Computed values

Compound & Space group & Case & Method & Remark & Result & experimental value \\
\hline
triclinic K$_{2}$H$_{4}$CoTe$_{2}$O$_{10}$ & P-1, no. 2 & - & DFT-PBEsol & doubtful & largest single-site spin moment (m$_{max}$) 0.768 μB; median energy of optical excitations 1.260 eV & - \\
cubic ordered Cs$_{0.75}$Rb$_{0.25}$I & Im-3m, no. 229 & - & HSE06@PBE & - & computed energy gap 4.52 eV & - \\
trigonal Rb$_{2}$PtF$_{6}$ & P-3m1, no. 164 & - & DFT-PBEsol & - & computed energy gap 2.58 eV & - \\
orthorhombic Al$_{4}$CO$_{4}$ & Cmc2$_{1}$, no. 36 & uniaxially strained by -0.5% along [100] & HSE06+BSE & - & optical reflectivity at a wavelength of 589 nm 9.838 %; refractive index at 589 nm 1.914 & unstrained Al4CO4 (orthorhombic): refractive index = 1.985 (at 589 nm, least principal value) \\
tetragonal LiSr$_{2}$AgO$_{4}$ & P4/mmm, no. 123 & - & hybrid DFT (HSE06) & - & CBM effective mass 0.95 m0 & - \\
monoclinic Cd$_{6}$S$_{2}$Se$_{3}$Te & Cm, no. 8 & under biaxial strain of -0.8% in the (001) plane & hybrid DFT (HSE06) & - & computed E$_{g}$^dir 1.222 eV; elastic strain energy 0.740 meV atom⁻¹; ⟨σ$_{∥}$⟩ (tension positive) -0.512 GPa & - \\
orthorhombic NiAl$_{3}$ & Pmmm, no. 47 & under biaxial strain of -2.4% in the (010) plane & WC & - & density of states within about 0.2 eV of the Fermi energy 0.416 states/eV per atom; Fermi velocity averaged over the Fermi surface 7.179 10⁵ m/s & - \\
tetragonal V$_{8}$Pt & I4/mmm, no. 139 & - & DFT-PBEsol & - & cell volume per atom 13.1 A^3/atom & - \\
tetragonal CsCu$_{2}$P & I4$_{1}$/amd, no. 141 & - & DFT-PBEsol & - & formation energy from the elements -0.11 eV/atom & - \\
cubic CrSi & Pm-3m, no. 221 & - & DFT (LDA) & - & cell volume per atom 11.2 A^3/atom & CrSi (P213): volume = 12.33 Å³/atom (diffraction) \\
orthorhombic SrPdNiAl$_{5}$ & Imm2, no. 44 & - & DFT-PBEsol & without LO-TO splitting & highest optical phonon frequency at Γ 430 cm^-1 & - \\
WS2 & P-6m2 & +1.5% biaxial strain in the (0001) plane, other dimensions held & LC-ωPBE & - & computed E$_{g}$^dir 6.018 eV & unstrained WS2 (P63/mmc): smallest direct gap = 2.0 eV (300 K, A exciton transition energy, exciton binding not added) \\